Calculated properties

At the PET-MAD-S 1.6 (machine-learned potential) level, VNbWRu₃ (P4mm) shows a Hill shear modulus of 56.61 GPa, a Young's modulus (Voigt–Reuss–Hill average) of 156.3 GPa, an elastic constant C11 of 378.0 GPa, an elastic constant C12 of 131.5 GPa, an elastic constant C13 of 153.5 GPa and an elastic constant C33 of 331.3 GPa. At the rVV10 level, C6H14N4O4Te2 (P-1) (at 1 GPa) shows a lowest ω_opt(Γ) (< 0 if imaginary) of 46.20 cm^-1. According to r2SCAN+rVV10, Y₂MnPt₃Si₄ (P-4m2) has a density of states within about 0.2 eV of the Fermi energy of 0.426 states/eV per atom. According to SG4, Sc₂AuIn₈ (P4/mmm) has a lowest ω_opt(Γ) (< 0 if imaginary) of 42.89 cm^-1. At the WC level, Mg₄Pd₃Zn (R-3m) shows a density of states within about 0.2 eV of the Fermi energy of 0.350 states/eV per atom. According to HSE, Li₄Sr₄Bi₃Sb (I4mm) (+0.75% [100] uniaxial strain) has a calculated min. direct gap of 1.199 eV, a harmonic average of the effective mass of holes over crystal directions of 0.211 mₑ, an energy difference ΔE with respect to the unstrained lattice of 0.292 meV per atom and a uniaxial stress (+ tensile, − compressive) of 0.429 GPa. At the r²SCAN level, scheelite-type GdAsO₄ shows a mean atomic volume of 12 Å3/atom. At the GW (G0W0@PBEsol) level, As₂OS₂ (C2/m) shows a calculated min. direct gap of 2.028 eV. According to r²SCAN, CrZn₆Ga₆ (C2/m) has a theoretical density of 6.897 g/cm^3, a ⟨d_NN⟩ of 2.652 Å, a lattice parameter along the a axis of 10.51 Å, a lattice parameter b of 7.423 Å, a cell length c of 7.067 Å and an angle β between the conventional lattice vectors a and c of 131.1 °. According to r²SCAN, Eu2Zn2SiGe (P-6m2) (remark: doubtful: the average over energy may be far from the value at the Fermi level itself, and can even change the other way) has a density of states within about 0.2 eV of the Fermi energy of 1.409 states/eV per atom. According to GGA-PBEsol, TaGeW₂Si₂ (Amm2) (P = 10 GPa) has a density of states within about 0.2 eV of the Fermi energy of 0.560 states/eV per atom. At the r²SCAN level, Na₂BeGeAs₂ (P3m1) shows an energy at which optical absorption first reaches 10 per micrometre of 2.042 eV, a reflectivity R(λ = 589 nm) of 35.43 %, a 589 nm refractive index of 3.862, a 193 nm refractive index of 1.536 and an absorption index k at 193 nm of 2.543. At the r²SCAN level, CdHfN₂ (P3m1) shows an elastic-constant Debye temperature T_D of 359.6 K. At the PBEsol+DMFT level, Pd₃Cd (Pm-3m) shows a maximum long-time d-shell magnetic moment in the paramagnetic phase of 0.045 μB, a largest unscreened (instantaneous) d-shell local moment of 0.557 μB and a mass enhancement factor of 1.067. At the DD-r2SCANH level, Cs2PdCdBr6 (I4/mmm) shows a calculated bandgap of 2.5 eV. According to HSE, In₂BiSe (P4/mmm) has a lowest ω_opt(Γ) (< 0 if imaginary) of -49.06 cm^-1. According to r²SCAN, ZrNb₃Ru (R3m) has a mean atomic volume of 18 Å3/atom. According to r²SCAN, Pd₂PtC₂ (C2) has a shortest center-to-vertex distance in the Pd coordination polyhedron of 2.032 Å and a longest Pd bond length in the first coordination shell of 2.207 Å. At the RPA@r2SCAN level, ordered Cs₀.₅Rb₀.₅F₂ (C2/m) (remark: doubtful: the k-mesh, or the interpolation on it, may be too coarse) shows an energy difference ΔE with respect to the Cmmm ordered configuration of 64.22 meV per atom. At the r²SCAN level, VTiAs2 (Pmc21) (on the lattice of VCrAs2) shows a ⟨d_NN⟩ of 2.405 Å and an average distance from the Ti site to its 10 nearest neighbors of 2.677 Å. According to r2SCAN+rVV10, L10 NiFe (P4/mmm) has a density of states within about 0.2 eV of the Fermi energy of 0.618 states/eV per atom, an average Fermi velocity of 5.102 10⁵ m/s, a spin polarization around the Fermi energy of -53.16 % and a largest local magnetic moment (spin contribution) of 2.955 μB. Measurements on Fe0.5Ni0.5 (alloy, Fm-3m) find an ordered moment of 2.6 μB (for Fe, neutron diffraction and magnetometry). At the PET-OMat-S (machine-learned potential) level, V2CoSn (Immm) shows a Hill shear modulus of 70.74 GPa, a Young's modulus (Voigt–Reuss–Hill average) of 184.9 GPa, a Poisson's ratio ν_H in the Hill approximation of 0.307, a polycrystalline longitudinal sound velocity of 5.582 km s⁻¹, a transverse elastic wave velocity in the polycrystal of 2.947 km s⁻¹ and an elastic-constant Debye temperature T_D of 404.6 K. According to r2SCAN+D3(BJ)-ATM, C₁₈Br₂F₁₀N₂S₂ (P2₁/c) (P = 8 GPa) has a mean atomic volume of 11 Å3/atom. Experimentally, C18Br2F10N2S2 (P21/c) at ambient pressure has a volume of 14.10 Å³/atom (110 K, diffraction). According to PET-OMAD-S (machine-learned potential), BaPdGa₆ (P4/mmm) has a mean atomic volume of 20 Å3/atom.